compound, space group, system, expt., theory, remark, result
BaMgTi2O6, Pmm2, -, -, HSE06, -, calculated band gap 4.27 eV
niobium monophosphide (NbP), I4_1md, -1.5% biaxial strain parallel to (110), -, PBE, -, V/N 15.6 Å^3/atom
molybdenum mononitride (MoN), P6_3/mmc, -, -, r2SCAN, -, lowest optical phonon frequency at Γ (imaginary shown as negative) 113.7 cm^-1
Nb2CoAl, F-43m, -, -, MACE-MPA-0 (machine-learned potential), -, heat of formation -0.02 eV atom⁻¹
Zn2SeTe, P3m1, +1% biaxial strain parallel to (10-10), "unstrained ZnSe0.5Te0.5 (alloy, F-43m): band gap 2.12 eV", PBE, -, calculated direct band gap 0.350 eV
ScAlN2, P4/mmm, -, -, GW (G0W0@PBE), -, calculated band gap 1.76 eV
Al4C2Ge, R3m, at 4 GPa, -, PBEsol, -, density of states within about 0.2 eV of the Fermi energy 0.354 states/eV per atom
Ba2TiSnO6, P4/mmm, uniaxial [001] strain of +1%, -, r²SCAN+rVV10, -, conduction-band effective mass 0.39 m0
1T-platinum(IV) selenide, P-3m1, -2.25% biaxial strain parallel to (0001), unstrained PtSe2 (P-3m1): volume 20.18 Å³/atom (diffraction), LDA, -, V/N 18.9 Å^3/atom
WMoSe2Te2, P-6m2, -0.75% biaxial strain in the (0001) plane, -, r²SCAN+D3(BJ), -, conduction-band effective mass 0.66 m0
NbTaAl10, R-3, -, -, r2SCAN, -, ρ_calc 4.715 g/cc; average nearest-neighbor distance ⟨d_NN⟩ 2.734 Å; unit-cell parameter a 5.002 Å; cell length c 26.52 Å; average of the 12 shortest interatomic distances from the Ta site 2.822 Å
VSnSe4, P-3m1, uniaxial [11-20] strain of +1%, -, PBE+D3(BJ), -, unit-cell parameter a 3.647 Å; cell length c 23.29 Å; ρ_calc 5.970 g/cc; average nearest-neighbor distance ⟨d_NN⟩ 2.607 Å; shortest V–neighbor distance in the first coordination shell 2.532 Å; d_max from V to its first coordination shell 2.554 Å
dipotassium trisulfide (K2S3), Cmc2_1, "+3% biaxial strain parallel to (001), zero out-of-plane strain", -, WC, -, strain energy per atom 6.828 meV atom⁻¹; average in-plane stress (σ_xx + σ_yy)/2 (tensile > 0) 1.275 GPa
ScAuF4, R-3m, in the unit cell of ScAgF4, -, PBE, -, calculated direct band gap 0.725 eV
Fe3Co7, Amm2, +2% biaxial strain parallel to (001), -, SevenNet-0 (machine-learned potential), -, V/N 11.2 Å^3/atom
CrNbS4, Cmmm, ferromagnetically ordered, -, r2SCAN, -, net spin moment 0.46 μB per atom
RbLi4La, P6/mmm, -, -, PBE, -, density of states within about 0.2 eV of the Fermi energy 0.868 states/eV per atom
Mg2InGa3O8, R-3m, -0.8% biaxial strain in the (0001) plane, -, PBEsol, -, conduction-band effective mass 0.27 m0
InTaS2Se2, -, 2D form, -, HSE03, doubtful, electron affinity (EA) 5.21 eV
BaSrZr2O6, P4/mmm, -, -, PBEsol, -, V/N 14.3 Å^3/atom
Cu3Au-type Pt3Sn, -, -, -, LDA, -, density of states within about 0.2 eV of the Fermi energy 0.287 states/eV per atom; average v_F 3.193 10⁵ m/s
Li2SbOF5, P3_1, -, -, PBE, -, V/N 11.5 Å^3/atom
Cu2GaAlO4, C2/m, -, -, SevenNet-l3i5 (machine-learned potential), -, lowest optical phonon frequency at Γ (imaginary shown as negative) 90.13 cm^-1
hcp aluminium, -, -, -, SCAN, -, N(E_F) 0.407 states/eV per atom; structural energy difference ΔE relative to the fcc phase 25.12 meV atom⁻¹